Computed values

Sc5Si3 (P6_3/mcm, no. 193) was studied in r2SCAN+rVV10, where its volume per atom equals 19.5 Å^3/atom.
LaCuOTe (P4/nmm, no. 129) was studied in rVV10, where its volume per atom equals 21.1 Å^3/atom.
Within BLYP, ZnIn2Te4 (I-4) is found to have a volume per atom of 38.5 Å^3/atom.
Within PBEsol, at 300 K with vibrations, on the crystal relaxed again in that, Ca3Cr2Si3O12 (Ia-3d) is found to have a volume per atom of 10.8 Å^3/atom. In the lab, it shows a volume of 10.79 Å³/atom (diffraction).
Within B3LYP, fluorite-type LaH2 (Fm-3m) is found to have a volume per atom of 15.5 Å^3/atom. Experiment gives LaH2 (Fm-3m) a volume of 15.09 Å³/atom (diffraction).
Within LAK, rock-salt TiN is found to have a volume per atom of 9.7 Å^3/atom. As measured, TiN (Fm-3m) has a volume of 9.51 Å³/atom (diffraction).
geikielite (MgTiO3) was studied in r2SCAN+D4, where its volume per atom equals 10.2 Å^3/atom. Experiment gives MgTiO3 (R-3) a volume of 10.26 Å³/atom (diffraction).
B2S3-I was studied in vdW-DF2, where its volume per atom equals 21.4 Å^3/atom. As measured, it has a volume of 20.04 Å³/atom (diffraction).
Ce7Ni3 (P63mc) was studied in vdW-DF3-opt2, where its volume per atom equals 22.8 Å^3/atom.
Sr(OH)2 (Pnma, no. 62) was studied in revTPSS, where its volume per atom equals 11.8 Å^3/atom.
Within r2SCAN+rVV10, CeNiC2 (Amm2, no. 38) is found to have a volume per atom of 13.0 Å^3/atom.
K4Nb2S11 (Pca2_1, no. 29) was studied in RPBE, where its volume per atom equals 30.7 Å^3/atom. In the lab, it shows a volume of 25.87 Å³/atom (293 K, diffraction).
FeSiO3 (Pbca, no. 61) was studied in B3LYP, where its volume per atom equals 11.6 Å^3/atom. In the lab, it shows a volume of 10.94 Å³/atom (297 K, diffraction).
Within BEEF-vdW, LaPt (Cmcm, no. 63) is found to have a volume per atom of 26.1 Å^3/atom.
CaTiSiO5 (C2/c) was studied in r²SCAN, where its volume per atom equals 11.5 Å^3/atom. When it is measured, the volume is 11.45 Å³/atom (diffraction).
PdTe2 (P-3m1) was studied in LDA, where its volume per atom equals 23.4 Å^3/atom. When it is measured, the volume is 23.90 Å³/atom (113 K, diffraction).
Within r2SCANh, chalcopyrite ZnGeAs2 is found to have a volume per atom of 22.4 Å^3/atom. When it is measured, the volume is 22.40 Å³/atom (diffraction).
Within LDA, MgCu2-type ScNi2 is found to have a volume per atom of 12.7 Å^3/atom. In the lab, it shows a volume of 13.84 Å³/atom (diffraction).
Within RPBE, NaCaB5O6(OH)6·5H2O (P-1) is found to have a volume per atom of 9.7 Å^3/atom. When it is measured, the volume is 8.61 Å³/atom (diffraction).
HgCdSBr (Cmmm, no. 65) was studied in r²SCAN, where its volume per atom equals 27.8 Å^3/atom.
Within r2SCAN+D4, MgAgAs-type ErPdSb is found to have a volume per atom of 22.9 Å^3/atom.
GdPt2 (Fd-3m, no. 227) was studied in HSE, where its volume per atom equals 18.8 Å^3/atom. In the lab, it shows a volume of 18.54 Å³/atom (diffraction).
Within GGA-PBEsol, α-CsCl (Pm-3m) is found to have a volume per atom of 33.7 Å^3/atom. In experiments on it, the volume is 34.84 Å³/atom (diffraction).
VOCl (Pmmn, no. 59) was studied in GGA-PBEsol, where its volume per atom equals 16.1 Å^3/atom. When it is measured, the volume is 16.44 Å³/atom (diffraction).
B2 LaMg was studied in MS2, where its volume per atom equals 30.5 Å^3/atom. Experimentally, LaMg (Pm-3m) has a volume of 31.05 Å³/atom (diffraction).
A15 Mo3Si was studied in SCAN, where its volume per atom equals 14.5 Å^3/atom. When Mo3Si (Pm-3n) is measured, the volume is 14.64 Å³/atom (diffraction).
rock-salt RbF was studied in PET-MAD (a learned potential that was trained on r2SCAN), at its own relaxed structure and not DFT's, where its volume per atom equals 22.2 Å^3/atom. When RbF (Fm-3m) is measured, the volume is 22.43 Å³/atom (diffraction).
Within LAK, cubic Y2O3 (Ia-3) is found to have a volume per atom of 15.3 Å^3/atom. Measurements on it find a volume of 14.81 Å³/atom (diffraction).
PbSiO3 (P2/c, no. 13) was studied in RPBE, where its volume per atom equals 16.7 Å^3/atom. When it is measured, the volume is 14.93 Å³/atom (diffraction).
Within r2SCAN+D3, green phase BaTm2CuO5 is found to have a volume per atom of 13.0 Å^3/atom. As measured, it has a volume of 13.39 Å³/atom (diffraction).
Within r2SCAN+rVV10, at 300 K with vibrations, trigonal Mg3Bi2 is found to have a volume per atom of 28.1 Å^3/atom.
Cs2NaBiCl6 (Fm-3m, no. 225) was studied in BEEF-vdW, where its volume per atom equals 34.5 Å^3/atom. In experiments on Cs2NaBiCl6 (Fm-3m), the volume is 31.87 Å³/atom (298 K, diffraction).